ordered Zr0.5Ti0.5 (Pm-3m), keeping the ZrRh lattice by DFT (LDA) -> D(E) averaged from about 0.2 eV below to about 0.2 eV above EF 1.722 states/eV per atom, mean Fermi velocity ⟨vF⟩ 3.671 10⁵ m/s
YCu2In (Fm-3m), keeping the ScCu2In lattice by DFT-PBE -> D(E) averaged from about 0.2 eV below to about 0.2 eV above EF 0.314 states/eV per atom, mean Fermi velocity ⟨vF⟩ 6.906 10⁵ m/s, Drude plasma energy ħω_p averaged over directions 4.994 eV, ρ × λ (directional average) 14.06 10⁻¹⁶ Ω m²
Janus PtSSe (P3m1), (0001)-plane biaxial strain: +0.8% by PBE+D3(BJ) (remark: doubtful) -> D(E) averaged from about 0.2 eV below to about 0.2 eV above EF 0.152 states/eV per atom
NiAgCu2 (P2) by DFT (r2SCAN) -> D(E) averaged from about 0.2 eV below to about 0.2 eV above EF 0.481 states/eV per atom
CoNi2Ag3 (Cm) by vdW-DF-C09 -> D(E) averaged from about 0.2 eV below to about 0.2 eV above EF 1.544 states/eV per atom, DOS spin polarization near EF -76.12 %, highest spin moment of any atom 1.707 μB
PbGeS2Se2, isolated sheet by PBE+D3(BJ) -> D(E) averaged from about 0.2 eV below to about 0.2 eV above EF 0.275 states/eV per atom
AgCu2In (Pm) by AM05 -> D(E) averaged from about 0.2 eV below to about 0.2 eV above EF 0.324 states/eV per atom
hexagonal close-packed lanthanum by DFT (r2SCAN) -> D(E) averaged from about 0.2 eV below to about 0.2 eV above EF 1.816 states/eV per atom, mean Fermi velocity ⟨vF⟩ 3.125 10⁵ m/s
Ti2NiAl5 (P2), at a pressure of 16 GPa by DFT (LDA) -> D(E) averaged from about 0.2 eV below to about 0.2 eV above EF 0.556 states/eV per atom
NaPd3 (I4/mmm), +3% biaxial strain in the (001) plane by DFT-PBEsol -> D(E) averaged from about 0.2 eV below to about 0.2 eV above EF 1.292 states/eV per atom, mean Fermi velocity ⟨vF⟩ 1.800 10⁵ m/s, E_strained − E_unstrained 8.814 meV per atom, half-trace of the in-plane stress tensor (compression negative) 2.549 GPa
Ga2Sb2Se3Te3 (C2/m) by DFT (LDA) -> D(E) averaged from about 0.2 eV below to about 0.2 eV above EF 0.263 states/eV per atom
Sc2Ta2GaAs (F222), +1.6% equibiaxial strain in (010), other strain components zero by DFT-PBE (remark: doubtful) -> D(E) averaged from about 0.2 eV below to about 0.2 eV above EF 0.379 states/eV per atom
Pt (Fm-3m) by r²SCAN+rVV10 -> D(E) averaged from about 0.2 eV below to about 0.2 eV above EF 1.730 states/eV per atom, mean Fermi velocity ⟨vF⟩ 4.340 10⁵ m/s, Drude plasma energy ħω_p averaged over directions 8.936 eV, ρ × λ (directional average) 3.550 10⁻¹⁶ Ω m² [experiment: plasma energy 5.15 eV (Drude fit by eye to infrared optical constants)]
Mn2Sb (P-62m) by DFT-PBE -> D(E) averaged from about 0.2 eV below to about 0.2 eV above EF 0.986 states/eV per atom, DOS spin polarization near EF -69.13 %, highest spin moment of any atom 3.086 μB [experiment: Mn2Sb (Cu2Sb type, P4/nmm): ordered moment 3.9 μB (for Mn, Mn2 site, antiparallel to Mn1)]
MnBi2P2I2 (R-3m), -1.5% biaxial strain in the (0001) plane, other dimensions held by DFT (LDA) (remark: doubtful) -> D(E) averaged from about 0.2 eV below to about 0.2 eV above EF 0.400 states/eV per atom, DOS spin polarization near EF -12.63 %
delta′-NbN (P63/mmc) by DFT-PBEsol -> D(E) averaged from about 0.2 eV below to about 0.2 eV above EF 0.306 states/eV per atom
TaW4CN4 (P-6m2), (0001)-plane biaxial strain: +1% by DFT-PBE (remark: doubtful: the k-mesh, or the interpolation on it, may be too coarse) -> D(E) averaged from about 0.2 eV below to about 0.2 eV above EF 0.395 states/eV per atom
β′-AgZn (Pm-3m) by optB86b-vdW -> D(E) averaged from about 0.2 eV below to about 0.2 eV above EF 0.248 states/eV per atom, mean Fermi velocity ⟨vF⟩ 14.60 10⁵ m/s
ordered Zr0.25Ti0.75N (Cmmm) by DFT (r2SCAN) -> D(E) averaged from about 0.2 eV below to about 0.2 eV above EF 0.411 states/eV per atom
tantalum metal (Fm-3m) by PBEsol+SOC -> D(E) averaged from about 0.2 eV below to about 0.2 eV above EF 1.289 states/eV per atom, mean Fermi velocity ⟨vF⟩ 5.367 10⁵ m/s
LiAg2 (Fd-3m), (001)-plane biaxial strain: -1% by DFT-PBE -> D(E) averaged from about 0.2 eV below to about 0.2 eV above EF 0.323 states/eV per atom, E_strained − E_unstrained 0.840 meV per atom, half-trace of the in-plane stress tensor (compression negative) -0.679 GPa
Ce3Tl (Pm-3m), (001)-plane biaxial strain: +2% by DFT (r2SCAN) -> D(E) averaged from about 0.2 eV below to about 0.2 eV above EF 1.651 states/eV per atom, mean Fermi velocity ⟨vF⟩ 0.971 10⁵ m/s, DOS spin polarization near EF 70.26 %, highest spin moment of any atom 1.321 μB
CoFe (Pm-3m) by DFT-PBE -> D(E) averaged from about 0.2 eV below to about 0.2 eV above EF 0.608 states/eV per atom, DOS spin polarization near EF -50.34 %, highest spin moment of any atom 2.937 μB [experiment: ordered moment 3.05 μB (ordered CsCl type, for Fe, approximate)]
AgCdN (P-6m2) by DFT (LDA) -> D(E) averaged from about 0.2 eV below to about 0.2 eV above EF 0.077 states/eV per atom, Voigt–Reuss–Hill shear modulus 20.90 GPa, E_Hill 58.85 GPa, single-crystal elastic constant C11 124.7 GPa, single-crystal elastic constant C12 109.5 GPa, single-crystal elastic constant C13 55.05 GPa